{"compound": "Al3Mo2Cu", "space_group": "#123", "method": "PBEsol+SOC", "volume [Å³/atom]": 14.6}
{"compound": "MnCoPd2Ni2", "space_group": "#10", "system": "-0.75% uniaxial strain along [010]", "method": "HSE", "remark": "doubtful", "volume [Å³/atom]": 13.6}
{"compound": "Hf3Zr3PtCu", "space_group": "R3", "method": "LDA", "volume [Å³/atom]": 18.6}
{"compound": "CdGeS2", "space_group": "#123", "method": "PET-OMat-S (machine-learned potential)", "volume [Å³/atom]": 20.5}
{"compound": "Sr2AgCuS2F2", "space_group": "#115", "method": "GGA-PBEsol", "volume [Å³/atom]": 17.3}
{"compound": "TaNb6", "space_group": "I4/mmm", "system": "+2.4% biaxial strain in the (001) plane", "method": "GGA-PBEsol", "volume [Å³/atom]": 17.8}
{"compound": "YAuZn2Ge", "space_group": "#107", "method": "WC", "volume [Å³/atom]": 18.4}
{"compound": "Sc3YN2", "space_group": "P63/mmc", "system": "+2.4% biaxial strain in the (0001) plane", "method": "PET-MAD-S 1.6 (machine-learned potential)", "volume [Å³/atom]": 17.5}
{"compound": "carbon disulphide", "space_group": "#60", "system": "at 1 GPa", "method": "CHGNet 0.3.0+D3(BJ) (machine-learned potential)", "volume [Å³/atom]": 23.9}
{"compound": "C18H22Al2O4Se2", "space_group": "#2", "system": "at 3 GPa", "method": "rVV10", "volume [Å³/atom]": 9.2, "experimental value": "C18H22Al2O4Se2 (P-1) at ambient pressure: volume = 11.39 Å³/atom (163 K, diffraction)"}
{"compound": "Cd3Be2S5", "space_group": "Imm2", "method": "r²SCAN", "volume [Å³/atom]": 20.4}
{"compound": "C10H10Cl2HgN6O2", "space_group": "P-1", "system": "at 6 GPa", "method": "rVV10", "volume [Å³/atom]": 9.1, "experimental value": "C10H10Cl2HgN6O2 (P-1) at ambient pressure: volume = 11.54 Å³/atom (298 K, diffraction)"}
{"compound": "double perovskite LiLa2TaO6", "system": "at 12 GPa", "method": "r²SCAN+D3(BJ)-ATM", "volume [Å³/atom]": 11.7}
{"compound": "C9H7N5", "space_group": "#2", "system": "at 4.5 GPa", "method": "r²SCAN+D3(BJ)-ATM", "volume [Å³/atom]": 8.3, "experimental value": "C9H7N5 (P-1) at ambient pressure: volume = 10.68 Å³/atom (293 K, diffraction)"}
{"compound": "NiCu", "space_group": "P3m1", "system": "at 4 GPa", "method": "MEAM (force field)", "volume [Å³/atom]": 11.1}
{"compound": "lithium metaaluminate", "space_group": "#194", "method": "MS-B86bl", "volume [Å³/atom]": 9.9, "experimental value": "LiAlO2 (P41212): volume = 10.43 Å³/atom (345 K, diffraction)"}
{"compound": "Hf6ZnBi2", "space_group": "#189", "method": "GGA-PBEsol", "volume [Å³/atom]": 21.3}
{"compound": "RuAu5", "space_group": "C2/m", "method": "N12", "volume [Å³/atom]": 16.7}
{"compound": "NaAlSiO4", "space_group": "I-4", "system": "I-4 order with 100% unlike pairs", "method": "HSE", "volume [Å³/atom]": 13.5, "experimental value": "NaAlSiO4 (P32): volume = 13.44 Å³/atom (300 K, diffraction)"}
{"compound": "La6As2SbBi3", "space_group": "#12", "system": "+2% biaxial strain in the (010) plane", "method": "GGA-PBEsol", "volume [Å³/atom]": 33.4}
{"compound": "Mn6C2O", "space_group": "#136", "method": "CHGNet 0.3.0 (machine-learned potential)", "volume [Å³/atom]": 10.4}
{"compound": "LaScAl2O6", "space_group": "#44", "system": "-0.8% biaxial strain in the (001) plane", "method": "GGA-PBEsol", "volume [Å³/atom]": 10.1}
{"compound": "ordered Mg0.25Cd0.75Se", "space_group": "#12", "system": "+2% uniaxial strain along [100]", "method": "HSE", "volume [Å³/atom]": 22.6}
{"compound": "cubic monocalcium silicate perovskite", "space_group": "#221", "system": "at 9 GPa", "method": "N12", "volume [Å³/atom]": 8.6, "experimental value": "CaSiO3 (P-1) at ambient pressure: volume = 13.36 Å³/atom (diffraction)"}